[r2SCAN] NbAlO₃ (No. 4), (011) surface (remark: may be polar): surface energy per unit area = 1.7 J m-2
[r2SCAN] Mo₂TaAl₂N₆ (No. 63): B0 = 276 GPa
[r2SCAN] Ir10Be3Ga7 (P4mm): theoretical density = 15.60 g/cm^3, E_hull (compound itself excluded from the hull) = -3 meV atom⁻¹, cohesive energy Ec = 5.64 eV/atom, density of states at the Fermi level = 0.13 per eV per atom
[r2SCAN] SnGe₁₉Si₁₂ (No. 217): heat of formation = 0.0 eV/atom
[r2SCAN+rVV10] RuSbS (No. 4): V/N = 18 Å^3/atom
[r2SCAN] ZnNiAs (No. 111): V/N = 15 Å^3/atom
[LDA] Co₄LaB (No. 191), compare: mixture: LDA equilibrium volume = 12.01 Å^3/atom, energy of formation ΔEf (DFT-LDA) = -0.244 eV/atom, LDA max. site moment = 1.37 Bohr magnetons
[HSE06] MoNbCuO₆ (No. 4): computed Eg = 1.6 eV
[a learned potential, on a structure that the potential relaxed and DFT didn't] Y₃SiN (No. 63): V_MLIP (MLIP-relaxed geometry, not DFT-relaxed) = 20.57 Å^3/atom, MLIP formation energy (MLIP-relaxed structure, no DFT relaxation) = -1.098 eV/atom, ML-potential decomposition energy (negative if stable, structure relaxed by the potential and not by DFT) = 94 meV atom⁻¹
[HSE06] ordered Ge₀.₅Si₀.₅O₂ (No. 5): computed Eg = 6.2 eV
[PET-MAD corrected by r2SCAN, by classical dynamics] Cu₂₇Se₁₆ (No. 3): activation energy for Cu diffusion in the perfect crystal from MD with a DFT-corrected potential = 0.21 eV, log Cu tracer diffusivity (or upper bound) in the defect-free crystal at 600 K = -5.11 log₁₀ of cm²/s
[r2SCAN] Ni₆Fe₃H₈ (No. 12): theoretical density = 5.84 g/cm^3, E_hull (compound itself excluded from the hull) = 202 meV atom⁻¹, cohesive energy Ec = 3.43 eV/atom, density of states at the Fermi level = 0.43 per eV per atom
[r2SCAN] Ir₁₅TbLa₁₆O₄₈ (No. 2): G-modulus = 55 GPa, E-modulus = 150 GPa
[r2SCAN] CaHfO₃ (calcium hafnate) (No. 148): heat of formation = -3.6 eV/atom [experimental value: CaHfO3 (Pnma): formation enthalpy -433 kcal/mol (298 K)]
[r2SCAN+rVV10] W₄Mg₃Se₄S₄Cl₆ (No. 143): V/N = 22 Å^3/atom
[r2SCANh] Ti₁₅PdK₁₆S₄₀ (No. 1): computed Eg = 1.3 eV
[r2SCAN+rVV10] Cs2RbLi2Te2 (P4/nmm): V/N = 41 Å^3/atom
[HSE06] AlCaB₃O₇ (No. 67): V/N = 8 Å^3/atom [experimental value: volume 8.51 Å³/atom (diffraction)]
[HSE06+D3] Mo₃W₄Se₂₄S₁₄ (No. 143): computed Eg = 1.7 eV
[r2SCAN] TiK₂N₂ (No. 72): B0 = 52 GPa
[r2SCAN+U+rVV10] Cu₁₈O₁₉ (No. 1): largest local moment = 0.65 Bohr magnetons, net magnetization = 0.00 T, magnetic energy difference ΔE = E_other − EFM (lowest-energy other order) = -39 meV per magnetic atom
[r2SCAN] Ni₇SrSi₃ (No. 129): theoretical density = 6.38 g/cm^3, cohesive energy Ec = 4.81 eV/atom, density of states at the Fermi level = 0.562 per eV per atom
[r2SCAN] Ca₃WO₆ (tricalcium tungstate) (No. 14), (102̄) surface (remark: perhaps lowered by a distortion): surface energy per unit area = 1.1 J m-2
[r2SCAN+rVV10] TaOBr₃ (tantalum oxytribromide) (No. 136), (100) surface: surface energy per unit area = 0.2 J m-2
[r2SCAN] Ti₄Bi₆O₁₇ (No. 1), (1̄11) surface: surface energy per unit area = 0.8 J m-2
[r2SCAN+rVV10] ordered Cd₀.₅Zn₀.₅P₂ (No. 20): G-modulus = 37 GPa, E-modulus = 95 GPa
[r2SCAN+rVV10] Sn₁₀In₁₂Mg₂PTe₂₃ (No. 44): theoretical density = 6.48 g/cm^3, E_hull (compound itself excluded from the hull) = 57 meV atom⁻¹, cohesive energy Ec = 3.10 eV/atom, density of states at the Fermi level = 0.34 per eV per atom
[r2SCAN] Sc2(CN2)3 (R-3c): theoretical density = 2.35 g/cm^3, E_hull (compound itself excluded from the hull) = -67 meV atom⁻¹, cohesive energy Ec = 6.28 eV/atom
[LAK] Ba₂V₂O₇ (barium pyrovanadate) (No. 15): net magnetization = 0.0 Bohr magnetons per atom
[the study of doping limits (r2SCAN, against HSE06's band edges)] Ba2Ca(O2)3 (C2/c): EF − EV at the p-type doping limit = -0.11 eV, n-type doping limit below the conduction band minimum = 2.15 eV
[r2SCAN+rVV10] ordered In₀.₅Al₀.₅F₃ (No. 14), spin-unpolarized: theoretical density = 4.28 g/cm^3, cohesive energy Ec = 4.83 eV/atom
[r2SCAN] HgCa₆I₁₂ (No. 148): net magnetization = 0.0 Bohr magnetons per atom